Compound, Space group, System, expt., Functional, Computed Eg^dir [eV]
Cd2SnGeO6, R3, -, -, PBE, 0.670
orthorhombic LiSi2N3, "Cmc2_1, no. 36", applied [100]–[001] shear of +3.38%, -, LDA, 5.500
tetragonal Ba3HfZr2O9, "P4/mmm, no. 123", -, -, HSE06@PBE, 5.335
orthorhombic NaSbO3, "Cmcm, no. 63", -, "NaSbO3 (ilmenite, R-3): band gap 3.6 eV", HSE03, 2.268
zinc blende GeC, -, ε_biax = +1% in the (001) plane, -, HSE06@PBE, 4.344
brucite MgH2O2, "P-3m1, no. 164", applied [0001]–[1-100] shear of +2.25%, -, rev-vdW-DF2, 4.282
LaLuAl2O6, I-42m, -2% biaxial strain in the (001) plane, -, r2SCAN, 4.218
zinc blende SnC, "F-43m, no. 216", -, -, PBEsol, 0.776
ZnCdTe2, P-4m2, -, -, GW (G0W0 from PBE), 1.905
monoclinic SnCdO2, "Cm, no. 8", -, -, PBE+D3, 0.878
hexagonal HfSiO4, "P6_3mc, no. 186", cell parameters taken from GeSiO4, -, HSE06@PBE, 6.596
tetragonal YAlO3, "I4/mcm, no. 140", -, -, PBE0, 6.066
Zn2SeTe, P3m1, +3% biaxial strain in the (0001) plane, "unstrained ZnSe0.5Te0.5 (alloy, F-43m): band gap 2.12 eV", rSCAN, 0.982
hexagonal InTe, "P6_3/mmc, no. 194", -, "InTe (P63/mmc): band gap 1.8 eV (film, 2 layers, scanning tunnelling spectroscopy)", PBE0, 1.530
In2PAs, Pmm2, -, -, PBE+D3(BJ), 0.276
rhombohedral KLiTa2O6, "R3, no. 146", pressure: 3 GPa, -, HSE06@PBE, 4.818